Calculated properties

HSE06 hybrid DFT run on Cd2CuP2O8 (P-1), (001) surface, 13.0 Å film finished: ionization energy = 7.82 eV
GGA-PBEsol run on Ti5RhCo4 (P4/mmm) finished: lowest zone-center optical phonon frequency (negative if imaginary) = 57.82 cm⁻¹
optB88-vdW run on HfZr2TaN4 (P3m1) finished: N(E) within ~0.4 eV of EF = 0.337 states/eV per atom
MS1 run on MgMoN2 (P6_3/mmc), (11-20) surface plane, 4.3 Å thick film (remark: doubtful: it includes the strain energy of another functional's geometry) finished: E_surf = 3.02 J/m2
r2SCAN meta-GGA run on LaSeF (lanthanum fluoroselenide) (P6_3/mmc), (11-20) surface plane, 6.3 Å thick film finished: mean nearest-neighbour (NN) spacing = 2.509 Å, geometric slab thickness excluding atomic radii = 5.050 Å, shortest interatomic distance d_min = 2.178 Å
GGA-PBEsol run on LaCuIn3 (I4mm) finished: ΔHf = -0.42 eV per atom
HSE06 hybrid DFT run on Ge4S2SeTe (R3m), neutral Ge antisite on the S site (site 1 of 2), 32-atom simulation cell finished: computed widest band gap in the vicinity of the Fermi level = 0.305 eV, computed E_gap (HOMO-LUMO) = 0.000 eV
HSE06 hybrid DFT run on orthorhombic silver indium disulfide, (100) surface plane, 14.0 Å thick film finished: computed lowest direct bandgap = 1.750 eV; vs experimental value: bulk AgInS2 (Pna21): band gap 1.98 eV (300 K, polarized electroreflectance)